| formula | symmetry | system | method | remark | result | measured |
|---|---|---|---|---|---|---|
| marcasite-type RuAs2 | - | - | B3LYP | - | theoretical lowest direct band-gap energy E_dir 1.801 eV | - |
| ordered NbW0.5Mo0.5 | Pmm2, No. 25 | at 4 GPa | PBE | - | density of states within about 0.2 eV of the Fermi energy 0.604 states/eV per atom | - |
| Pd3Ni3Si2 | Pmmm, No. 47 | - | PBEsol | - | volume 12 Å3/atom | - |
| Sc2AlAs3 | P-6m2, No. 187 | - | PBEsol | - | E_form -0.9 eV per atom | - |
| TaNb2VO10 | Pm, No. 6 | - | PBEsol | - | theoretical energy band gap 1.6 eV | - |
| RuCoNiGe6 | P3m1, No. 156 | - | MACE-MPA-0 (machine-learned potential) | without LO-TO splitting | ω_max(Γ) 222 1/cm | - |
| Pt4S3Se3Te2 | Pm | +0.8% uniaxial strain along [010] | PBE | - | density of states within about 0.4 eV of the Fermi energy 0.233 states/eV per atom | - |
| InAlPAs | P3m1, No. 156 | - | PET-OMAD-S (machine-learned potential) | - | E_form -0.3 eV per atom | - |
| CeOSe | F-43m, No. 216 | - | HSE06 | - | theoretical lowest direct band-gap energy E_dir 2.176 eV | - |
| ErCrFe11 | Imm2 | - | PBE | - | volume 13 Å3/atom | - |
| Au3Ag2In2Sb3 | Pm, No. 6 | - | PBEsol | - | E_form 0.0 eV per atom | - |
| CdHg4SeTe4 | R-3m, No. 166 | - | PBEsol | - | volume 26 Å3/atom | - |
| Ge2SbAsTe5 | P3m1 | - | HSE06 | doubtful: the step to a band edge, which was taken from another method's bands, may not hold here | theoretical lowest direct band-gap energy E_dir 0.422 eV | - |
| ZrMoN2 | P-6m2, No. 187 | - | PBE | doubtful: it includes the strain energy of another functional's geometry | E_form -0.9 eV per atom | - |
| defect chalcopyrite ZnGa2S4 | I-4, No. 82 | - | MACE-MPA-0 (machine-learned potential) | - | E_form -0.7 eV per atom | - |
| ordered W0.75Mo0.25Se2 | Pmm2, No. 25 | at 3 GPa | PBE+D3(BJ) | - | length of lattice vector a 3.249 angstrom; unit-cell parameter b 12.41 angstrom; c-axis lattice parameter 5.627 angstrom; volumetric mass density 9.362 g/cm3; avg. NN distance r_NN 2.522 angstrom; distance from selenium to the closest atom in its first coordination shell 2.518 angstrom | - |
| ordered Sn1.5Si1.5N4 | Pm, No. 6 | +1.2% biaxial strain in the (010) plane | r²SCAN | - | maximum first-shell bond length around nitrogen 2.019 angstrom | - |
| As3N5 | Imm2 | - | PBEsol | - | volume 11 Å3/atom | - |
| CdZnSSe | P3m1, No. 156 | +2% biaxial strain in the (0001) plane | PBE+SOC | - | theoretical energy band gap 1.0 eV | Cd0.5Zn0.5S0.5Se0.5 (wurtzite, P63mc): band gap = 2.43 eV (film, 300 K, optical transmission) |
| V2RuNiSi2 | R3m, No. 160 | - | PBEsol | - | E_form -0.1 eV per atom | - |
| LaYAl2O6 | I-42m, No. 121 | - | PBE | - | E_form -3.3 eV per atom | - |
| Li4AgInSi2 | R-3m, No. 166 | - | TPSS | doubtful: it includes the strain energy of another functional's geometry | E_form -0.1 eV per atom | - |
| Ti3CN2 | P21/m, No. 11 | - | LDA | - | density of states within about 0.4 eV of the Fermi energy 0.336 states/eV per atom | - |
| willemite-II Si3N4 | I-43d, No. 220 | +2% uniaxial strain along [111] | GFN1-xTB (tight binding) | - | minimum optical phonon frequency ω_min at the Γ point (imaginary modes negative) 234.5 1/cm | - |
| TiWRh2 | P4/mmm, No. 123 | - | PBE | - | volume 15 Å3/atom | - |
| GaLu3O6 | Cm, No. 8 | - | PBE | doubtful | hole effective mass m_h* harmonically averaged over directions 1.153 m₀ | - |
| ordered Ga0.5Al0.5N | P3m1, No. 156 | - | PET-MAD-S 1.6 (machine-learned potential) | - | volume 11 Å3/atom | - |
| VO2(B) | C2/m | +4.5% shear strain between [010] and [100] | LDA | - | density of states within about 0.4 eV of the Fermi energy 0.462 states/eV per atom; DOS spin polarization near E_F 77.23 %; largest single-site spin moment (m_max) 1.128 μ_B | - |
| Fe2PCl | - | isolated sheet, on the lattice of Fe2AsCl | PBEsol | - | avg. NN distance r_NN 2.295 angstrom; vertical distance between the top and bottom atoms 3.172 angstrom; mean P-site bond distance (CN = 4) 2.267 angstrom | - |
| VCo3GeSi3 | R3, No. 146 | - | PBEsol | - | volumetric mass density 6.884 g/cm3; avg. NN distance r_NN 2.301 angstrom; length of lattice vector a 6.342 angstrom; c-axis lattice parameter 7.991 angstrom; mean V-site bond distance (CN = 13) 2.596 angstrom | - |
| ZnNb2Se6 | P42/mnm, No. 136 | at 8 GPa | SCAN | - | density of states within about 0.4 eV of the Fermi energy 0.412 states/eV per atom | - |
| hcp Sn | - | - | LDA | - | volume 26 Å3/atom | Sn (I41/amd): volume = 27.05 Å³/atom (diffraction) |